Calculated properties

compound, symmetry, system, theory, remark, result, expt.
hexagonal FeHf2N, No. 194, on the lattice of Hf2GaN, rVV10, -, electronic density of states near the Fermi level (within about 0.2 eV) 0.504 states/eV per atom; spin polarization near the Fermi level 4.25 %; largest local magnetic moment (spin contribution) 1.561 Bohr magnetons, -
CuMoFe2Pt4, P4/mmm, -, PBEsol+SOC, -, electronic density of states near the Fermi level (within about 0.2 eV) 0.661 states/eV per atom; largest local magnetic moment (spin contribution) 2.865 Bohr magnetons; maximum magnitude of the site-projected orbital moment 0.069 Bohr magnetons, -
tetragonal HfNV2, No. 129, -, PET-OMAD-S (machine-learned potential), -, polycrystalline shear modulus in the Voigt-Reuss-Hill approximation 72.89 GPa; Hill-averaged Young's modulus 195.8 GPa; elastic tensor component C11 349.1 GPa; elastic tensor component C12 167.5 GPa; elastic tensor component C13 122.0 GPa; elastic tensor component C33 352.5 GPa, -
orthorhombic CaCu3PdZn2, No. 42, +0.8% biaxial strain in the (001) plane, DFT-r2SCAN, -, longest center-to-vertex distance in the Pd coordination polyhedron 3.051 Å; relative change in the (001) interplanar spacing -0.778 %, -
Hf4CrAlN2, P-6m2, -, DFT-PBEsol, doubtful, ρ_calc 11.46 g/cm^3; mean distance to the closest neighbouring atom 2.381 Å; cell parameter a 3.128 Å; c 14.04 Å; ⟨d⟩ from the Hf site to its 3 NNs 2.231 Å, -
SrAs4O6Br2, I4/mmm, -, HSE06+D3(BJ), doubtful, calculated minimum direct band gap 1.621 eV, -
rhombohedral Cu4RuZn2, No. 160, -, DFT-r2SCAN, -, volume 12.5 Å³ per atom, -
beta-HgS, -, -2.4% uniaxial strain along [111], DFT (LDA), -, volume 24.1 Å³ per atom, unstrained HgS (F-43m): volume = 25.05 Å³/atom (diffraction)
tetragonal FMgPSr, No. 129, -, DFT (LDA), doubtful, hole effective mass (harmonic mean over directions) 0.585 m_e, -
Ca2HfTiO6, P4/mbm, -, DFT (LDA), -, calculated electronic band gap 2.13 eV, -
monoclinic Rb2Se5, No. 12, -, B1WC, -, calculated electronic band gap 1.69 eV, -
orthorhombic AlMo, No. 51, -, DFT (LDA), -, volume 14.7 Å³ per atom, -
C8H4N2S2, P21/c, at 6 GPa, r²SCAN+rVV10, -, calculated electronic band gap 2.55 eV, -
triclinic C7H5NO5, No. 2, -1.5% biaxial strain in the (001) plane, N12, doubtful, effective mass of electrons 3.96 m_e, -
cubic BiIn, No. 225, -, DFT (LDA), -, K0 54 GPa, -
tetragonal Li2MnSe4Si, No. 121, -, AM05, -, calculated electronic band gap 1.26 eV, -
monoclinic AuTa5, No. 12, -, EAM (force field), doubtful: it relaxed to a cell whose proportions differ from the given one's by over 8%, polycrystalline shear modulus in the Voigt-Reuss-Hill approximation 58.31 GPa; Hill-averaged Young's modulus 157.1 GPa; Poisson's ratio (Hill) 0.347; isotropic aggregate VP 3.861 km s⁻¹; S-wave velocity of the polycrystalline material 1.870 km s⁻¹; θD^el 237.5 K, -
orthorhombic Ce2Cu2O2STe, No. 74, -, DFT-PBEsol, -, largest local magnetic moment (spin contribution) 0.900 Bohr magnetons, -
trigonal Ir7Ni2, No. 162, -, MACE-MPA-0 (machine-learned potential), -, frequency of the lowest Γ-point optical mode (negative values denote imaginary frequencies) 86.96 cm-1, -
trigonal AlIn5N3Sb3, No. 156, -, DFT-HSE06, -, calculated electronic band gap 0.00 eV, -
rhombohedral Co3Sn2Ti2, No. 160, -, BEEF-vdW, -, electronic density of states near the Fermi level (within about 0.2 eV) 0.605 states/eV per atom; spin polarization near the Fermi level 96.33 %; largest local magnetic moment (spin contribution) 0.706 Bohr magnetons, -
monoclinic Al2Ge2O7, No. 15, -, DFT-PBEsol, -, formation energy -2.36 eV atom⁻¹, -
rhombohedral Ga2Ru3V3, No. 160, -, r²SCAN+SOC, -, volume 13.4 Å³ per atom, -
tetragonal FeMgSc2, No. 123, +2% biaxial strain in the (001) plane, SevenNet-0 (machine-learned potential), -, frequency of the lowest Γ-point optical mode (negative values denote imaginary frequencies) -69.50 cm-1, -